{"formula": "Cd2Zn2SeTe3", "sg": "Fmm2", "case": "Fmm2 order", "xc": "HSEsol", "computed E_gap [eV]": 1.49}
{"formula": "Mg2GeTe4", "sg": "I-42m", "case": "on the lattice of Mg2SiTe4", "xc": "rVV10", "computed E_gap [eV]": 0.63}
{"formula": "C54 titanium disilicide", "sg": "No. 70", "case": "+1.5% shear strain between [100] and [001]", "xc": "hybrid DFT (HSE06)", "computed E_gap [eV]": 0.00, "expt.": "unstrained TiSi2 (Fddd): band gap 0 eV (a metal, no gap)"}
{"formula": "orthorhombic Cs3TaO2S2", "sg": "No. 44", "xc": "DSH", "computed E_gap [eV]": 5.59}
{"formula": "orthorhombic Ca3YNP2", "sg": "No. 71", "xc": "hybrid DFT (HSE06)", "computed E_gap [eV]": 1.38}
{"formula": "trigonal W2TiSe4Te2", "sg": "No. 156", "xc": "r2SCAN+rVV10", "computed E_gap [eV]": 0.00}
{"formula": "monoclinic ordered In0.625Ga0.375As", "sg": "No. 12", "case": "on the lattice of In5Ga3Sb8", "xc": "hybrid DFT (HSE06)", "computed E_gap [eV]": 0.00}
{"formula": "monoclinic AuInGeSe2S2", "sg": "No. 5", "case": "-1.6% uniaxial strain along [100]", "xc": "DFT (r2SCAN)", "computed E_gap [eV]": 1.16}
{"formula": "orthorhombic ZrSeTe", "sg": "No. 24", "case": "+1% uniaxial strain along [010]", "xc": "M06-2X", "computed E_gap [eV]": 3.80}
{"formula": "trigonal LiNa2F6", "sg": "No. 150", "xc": "TPSS", "computed E_gap [eV]": 0.00}
{"formula": "ZnO", "sg": "P3m1", "case": "+2.4% uniaxial strain along [11-20], other dimensions held", "xc": "DD-RSH-CAM", "computed E_gap [eV]": 3.11, "expt.": "unstrained ZnO (wurtzite, P63mc): band gap 3.35 eV (300 K, direct)"}
{"formula": "tetragonal U4Te3O4", "sg": "No. 139", "case": "+4.5% uniaxial strain along [001]", "xc": "DFT (PBEsol)", "remark": "doubtful", "computed E_gap [eV]": 0.00}
{"formula": "Y2ScGaN4", "sg": "Cmmm", "xc": "LMBJ", "computed E_gap [eV]": 1.60}
{"formula": "trigonal PbMgS2", "sg": "No. 156", "xc": "GW (G0W0@PBEsol)", "computed E_gap [eV]": 1.88}
{"formula": "orthorhombic Sr6ZnAl", "sg": "No. 69", "xc": "vdW-DF-cx", "computed E_gap [eV]": 0.00}
{"formula": "NiPt2Ge2", "sg": "P4/mbm", "case": "at 5 GPa", "xc": "DFT (LDA)", "computed E_gap [eV]": 0.00}